Simulation summary

[r²SCAN] Zr3Nb2GaSi3 (P63/mcm): net moment = 0.00 μB per atom
[r2SCAN+rVV10] tetragonal rubidium lithium oxide (Rb₂Li₄O₃) (I4/mmm, no. 139): energy of formation = -1.68 eV per atom
[VASP (PBEsol)] GaP, doped with 10^18.1 cm⁻³ Be, grown at 480 °C with anion share 0.8 and 10^−3.5 bar of hydrogen, annealed at 350 °C (remark: an upper limit): log10 of the compensating charge per cm³ = 12
[r²SCAN] tetragonal thorium iron silicide (ThFe₂Si₂) (I4/mmm, no. 139): net moment = 0.00 μB per atom
[r²SCAN] La3Rh4Si4 (I4/mmm): density = 7.16 g/cm³, cohesive energy = 5.80 eV/atom
[r²SCAN] LiAlGeO4 (Imma), (001) surface: ionization potential = 8.12 eV
[r2SCAN+D4] β-HfNBr (R-3m, no. 166): volume = 18.6 Å³ per atom [measured: HfNBr (Pmmn): volume = 21.12 Å³/atom (diffraction)]
[r²SCAN] monoclinic Ba₃PbNd₈Pd₄O₂₀ (Pc, no. 7): density = 7.72 g/cm³, energy above competing phases = 19 meV/atom